DFT results

MgSnZn$_2$O$_4$ in P2/m
functional: r²SCAN
mean atomic volume: 11.7 Å³ per atom

GaBr$_2$I in C2/m
functional: rev-vdW-DF2
mean atomic volume: 37.1 Å³ per atom

Sn$_4$CGe$_3$ in P3m1
functional: r²SCAN
mean atomic volume: 25.4 Å³ per atom

Cu$_3$NS$_4$ in I-42m
functional: r2SCAN+D3(BJ)
mean atomic volume: 15.3 Å³ per atom

C3I3P3 in R-3c, at 3 GPa
functional: r2SCAN+D3(BJ)
mean atomic volume: 23.4 Å³ per atom

ZnSb2O6 in P-31m
functional: N12
mean atomic volume: 11.5 Å³ per atom
expt.: ZnSb2O6 (P42/mnm): volume = 11.19 Å³/atom (diffraction)

Fe$_3$Co$_6$Ni$_2$Pd$_4$ in P1
functional: PBEsol
mean atomic volume: 11.9 Å³ per atom

Fe$_3$Co$_4$Pt$_3$ in P3m1
functional: EAM (force field)
mean atomic volume: 12.2 Å³ per atom

NiSnBiSb in Pm
functional: MACE-MPA-0 (machine-learned potential)
mean atomic volume: 30.2 Å³ per atom

CsCaSbCl$_6$ in P312
functional: PBEsol
mean atomic volume: 35.5 Å³ per atom

Pb$_4$Te$_3$Se in Pm-3m
functional: PBEsol
mean atomic volume: 32.0 Å³ per atom

NaInO$_2$ in R-3m, -0.8% uniaxial strain along [1-100]
functional: MS-B86bl
mean atomic volume: 12.8 Å³ per atom